Simulation summary

At the GGA-PBEsol level, CuIn$_2$Rh [#123] shows a calculated energy gap of 0.0 eV.

At the GGA-PBEsol level, CaF$_2$ [#225] ((001)-plane biaxial strain: -1%) (remark: without LO-TO splitting) shows a highest optical phonon frequency at Γ of 332 cm⁻¹. Measurements on unstrained CaF2 (fluorite, Fm-3m) find a highest zone-centre phonon of 320 cm⁻¹ (Raman spectroscopy).

At the GGA-PBEsol level, Se$_4$SnZr [#82] (remark: doubtful) shows a ⟨ε$_∞$⟩ of 8.545 and an orientationally averaged refractive index in the long-wavelength limit of 2.923.

At the EAM (force field) level, Pt2CuAg [P4/mmm] shows a single-crystal elastic constant C44 of 92.85 GPa, a ν (Hill average) of 0.360, an isotropic aggregate V$_P$ of 4.293 km/s, a transverse acoustic velocity v$_T$ in polycrystalline form of 2.009 km/s and a Debye temperature Θ$_D$ from the average sound velocity of 278.2 K.

At the GGA-PBEsol level, TiRuGe [P4/nmm] shows a bulk resistivity at room temperature of 35 micro-ohm cm.

According to GGA-PBEsol, C$_2$GeSi [#160] ((11$\bar{2}$0)-plane biaxial strain: -2.4%) has a bulk modulus B$_0$ of 216 GPa.

At the GGA-PBEsol level, As$_2$BaMg$_2$ [#164] (fixed BaMg$_2$Sb$_2$ cell) shows a calculated energy gap of 0.7 eV.

According to revPBE+D3, ZnHgSe2 [P-4m2] has an enthalpy of mixing ΔH$_{mix}$ from the F$\bar{4}$3m end members ZnSe and HgSe of 7.661 meV per atom.

At the PET-OMat-S (machine-learned potential) level, CN$_2$NbTi$_2$ [#107] shows an arithmetic mean of the Voigt and Reuss shear moduli of 161.1 GPa, an aggregate Young's modulus Y (VRH) of 400.6 GPa, a single-crystal elastic constant C11 of 498.8 GPa, a single-crystal elastic constant C12 of 191.9 GPa, a single-crystal elastic constant C13 of 133.6 GPa and a single-crystal elastic constant C33 of 442.2 GPa.

At the GGA-PBEsol level, GeMoSi [#43] shows a transverse acoustic velocity v$_T$ in polycrystalline form of 3.602 km/s and a Debye temperature Θ$_D$ from the average sound velocity of 495.3 K.

At the GGA-PBE level, zinc-blende GaAs [F-43m] (at 0.5 GPa) (remark: doubtful: the gap is so narrow that the bands may be crossed or inverted) shows a calculated minimum direct band gap of 0.118 eV. Experiment gives GaAs (zincblende, F-43m) at ambient pressure a band gap of 1.43 eV.

At the DFT-LDA level, GeSn [#216] ((001)-plane biaxial strain: -3%) shows an electronic density of states near the Fermi level (within about 0.2 eV) of 0.056 states/eV per atom.

At the r²SCAN level, AgIr [#187] shows a cell volume per atom of 16 Å3/atom.

According to GGA-PBEsol, AgBiS$_2$ [#166] has a calculated energy gap of 0.3 eV. As measured, AgBiS2 (phase not stated) has an optical gap of 0.9 eV (reflectivity).

At the GGA-PBEsol level, GaN ((0001)-plane biaxial strain: -0.75%) shows a unit cell dimension a of 3.158 angstrom, a lattice parameter c of 5.202 angstrom, a mass per unit volume of 6.191 g/cm³, an average nearest-neighbor distance ⟨d$_{NN}$⟩ of 1.936 angstrom, a d$_{min}$(Ga–first shell) of 1.936 angstrom and a maximum first-shell bond length around gallium of 1.949 angstrom. In the lab, unstrained GaN (hexagonal, P63mc) shows a = 3.189, c = 5.185 Å. In the lab, unstrained GaN (wurtzite, P63mc) shows a density of 6.1 g/cm³ (300 K).

According to r²SCAN, Ge$_2$PtW [#225] has a formation enthalpy of 0.3 eV per atom.

According to GGA-PBE, trigonal LiNbO$_3$ (remark: doubtful) has a conduction-band effective mass of 1.24 m_0.

According to GGA-PBE, Al$_2$Sn [#225] (fixed Mg$_2$Sn cell) (remark: doubtful) has an electronic density of states near the Fermi level (within about 0.2 eV) of 0.232 states/eV per atom.

At the GGA-PBEsol level, CMoNNb [#156] shows a bulk modulus B$_0$ of 340 GPa.

At the PET-OMat-S (machine-learned potential) level, hexagonal CdS (at 4 GPa) shows a mean phonon thermal conductivity κ$_{ph}$ at a temperature of 300 K of 9.993 W/(m K), a phonon thermal conductivity κ$_{ph}$ in the plane normal to c at room temperature of 9.405 W/(m K), a c-axis lattice thermal conductivity at room temperature of 11.17 W/(m K) and a mean κ$_{lat}$ of the monoisotopic crystal at room temperature of 10.44 W/(m K). In experiments on CdS (P63mc) at ambient pressure, the thermal conductivity is 20 W/(m K) (283 K, handbook value) and the thermal conductivity is 20 W/(m K) (along c, 300 K). In experiments on CdS (greenockite, P63mc) at ambient pressure, the thermal conductivity is 14 W/(m K) (in the basal plane).

At the GGA-PBEsol level, Al$_3$Cu [#221] (remark: without LO-TO splitting) shows a highest optical phonon frequency at Γ of 340 cm⁻¹.

At the GGA-PBEsol level, CuPt [#59] shows a formation enthalpy of -0.1 eV per atom.

According to GGA-PBE, hexagonal O$_2$SY$_2$ has a calculated minimum direct band gap of 3.433 eV.

According to DFT-LDA, Ga2PSb [I-42d] has a calculated energy gap of 0.9 eV.

At the PET-OMAD-S (machine-learned potential) level, BiS$_2$Tl [#166] (at 2 GPa) (remark: without LO-TO splitting) shows a highest optical phonon frequency at Γ of 243 cm⁻¹.

At the GGA-PBE level, RhCuAl2 [P4/mmm] shows a Debye temperature Θ$_D$ from the average sound velocity of 432.8 K.

According to SCAN, cubic AsB [#216] has a hole conductivity effective mass (directional harmonic mean) of 0.231 m_0.

According to non-SCC DFTB (tight binding), c-BN (uniaxial strain ∥ [001]: +3.6%, transverse dimensions constant) has a total energy per atom referenced to zero strain of 15.61 meV per atom and a tension-positive uniaxial stress of 21.35 GPa.

At the optB88-vdW level, rhombohedral Sb [R-3m] (remark: doubtful) shows an electronic density of states near the Fermi level (within about 0.2 eV) of 0.060 states/eV per atom.

At the HSE level, PbGeSeTe [R3m] shows a calculated energy gap of 0.8 eV.

According to GGA-PBE, CaZn$_5$ [#191] has a cell volume per atom of 17 Å3/atom.

According to GGA-PBE, AlB2-type B$_2$Ta has a cell volume per atom of 9 Å3/atom. Measurements on it find a volume of 8.81 Å³/atom (diffraction).